Simulation summary

Calculations on AgBC$_4$N$_4$ (space group No. 215) (ε_[001] = +1.6%, uniaxial) with DD-r2SCANH (remark: doubtful: the step to a band edge, which was taken from another method's bands, may not hold here) yield a theoretical electronic band gap of 8.55 eV.
With r2SCAN, we obtain for Ca$_3$GeO (space group No. 74) (ε_[100] = -1%, uniaxial) a theoretical electronic band gap of 0.36 eV. In the lab, unstrained Ca3GeO (Imma) shows a band gap of 0.8 eV (powder, diffuse reflectance).
Calculations on Ti$_2$Ge$_2$Te$_7$ (space group No. 12) with r2SCAN yield a theoretical electronic band gap of 0.00 eV.
Calculations on HgPdCs$_2$Br$_6$ (space group No. 139) (ε_[100] = -1%, uniaxial) with r2SCAN yield a theoretical electronic band gap of 1.08 eV.
With HLE16, we obtain for Ga2B2N3P (space group R3m) a theoretical electronic band gap of 1.24 eV.
Calculations on KCN$_5$O$_2$ (space group No. 9) ((001) in-plane biaxial strain of -1.5%, no out-of-plane cell relaxation) with PBEsol yield a theoretical electronic band gap of 2.72 eV.
Calculations on AuCl$_3$ (space group No. 14) (+2.25% (001) biaxial strain) with revPBE0 yield a theoretical electronic band gap of 3.12 eV.
Calculations on SrGeF (space group R-3m) (+4.5% shear strain between [1-100] and [11-20]) with HSE06 yield a theoretical electronic band gap of 1.04 eV.
Calculations on SnPtRhSc (space group No. 119) (+4.5% (110) biaxial strain) with PBEsol yield a theoretical electronic band gap of 0.00 eV.
Calculations on Bi$_2$SnHf$_6$ (space group No. 189) with HISS yield a theoretical electronic band gap of 0.00 eV.
With HSE06, we obtain for SnAgScS$_4$ (space group No. 74) a theoretical electronic band gap of 0.95 eV.
With PBEsol, we obtain for Ta$_4$N$_5$ (space group No. 87) (-1% (100) biaxial strain) a theoretical electronic band gap of 0.00 eV.
With HSE06, we obtain for GaBN$_2$ (space group No. 156) a theoretical electronic band gap of 4.74 eV.
Calculations on SbNSe (space group No. 14) ((001) in-plane biaxial strain of +2%, no out-of-plane cell relaxation) with rev-vdW-DF2 yield a theoretical electronic band gap of 1.03 eV.
With optPBE-vdW, we obtain for Sb$_8$S$_9$ (space group No. 166) (ε_[1$\bar{1}$00] = -1.6%, uniaxial) a theoretical electronic band gap of 0.00 eV.
With rev-vdW-DF2, we obtain for AlBN$_2$ (space group No. 25) (2 GPa) a theoretical electronic band gap of 2.69 eV.
Calculations on Fe$_2$YC$_6$ (space group No. 162) with r2SCAN yield a theoretical electronic band gap of 0.00 eV.
With mBEEF, we obtain for C11H7AuIN (space group P-1) a theoretical electronic band gap of 2.89 eV.
Calculations on AlGaRh$_2$Fe$_2$Ti$_2$ (space group No. 115) (applied [100]–[001] shear of +2.25%) with HSE06 yield a theoretical electronic band gap of 1.01 eV.
With HSE06, we obtain for PbBr$_2$ (space group No. 166) a theoretical electronic band gap of 3.36 eV. In experiments on PbBr2 (Pnma), the optical gap is 3.97 eV (8 K, polarized reflectance).
With GW (G0W0 from r2SCAN), we obtain for ZrHf$_2$Sr$_2$O$_8$ (space group No. 12) (with the lattice vectors of Ba$_2$Hf$_2$ZrO$_8$) a theoretical electronic band gap of 5.95 eV.
With HSE06+D3, we obtain for C7BrF4N (space group Pna21) (at 2 GPa) a theoretical electronic band gap of 4.16 eV.
With r2SCAN+D3(BJ), we obtain for C$_2$Cl$_4$N$_3$As (space group No. 63) (with the lattice vectors of C$_2$Cl$_4$N$_3$P) a theoretical electronic band gap of 3.28 eV.
Calculations on Cr$_4$SrBaO$_8$ (space group No. 162) with PBEsol yield a theoretical electronic band gap of 0.00 eV.
Calculations on AlFe$_3$ (space group No. 225) ([110] axis strained by +1.5%, remaining dimensions unchanged) with PBEsol+DMFT yield a theoretical electronic band gap of 0.00 eV. As measured, unstrained AlFe3 (Fm-3m) has a band gap of 0 eV (metallic, no gap).
Calculations on Mn$_2$N (space group No. 58) (+2% (001) biaxial strain) with optB86b-vdW+SOC yield a theoretical electronic band gap of 0.00 eV.
Calculations on In3S4 (space group Fd-3m) (-1% biaxial strain in the (001) plane) with PBEsol yield a theoretical electronic band gap of 0.00 eV.
Calculations on ZnCd$_5$S$_2$Te$_4$ (space group No. 8) with r2SCAN yield a theoretical electronic band gap of 0.96 eV.
With HISS, we obtain for IrTiGe (space group No. 62) a theoretical electronic band gap of 0.00 eV. In experiments on IrTiGe (Pnma), the band gap is 0 eV (a metal, no gap).
With HSEsol, we obtain for Mo$_2$W$_3$Nb$_3$ (space group No. 35) a theoretical electronic band gap of 0.00 eV.
With HSE06, we obtain for cubic SnK$_2$Cl$_6$ (space group No. 225) a theoretical electronic band gap of 3.78 eV.
With r2SCAN, we obtain for IrCo$_3$Ti$_2$ (space group No. 166) (applied [11$\bar{2}$0]–[0001] shear of +2.25%) a theoretical electronic band gap of 0.00 eV.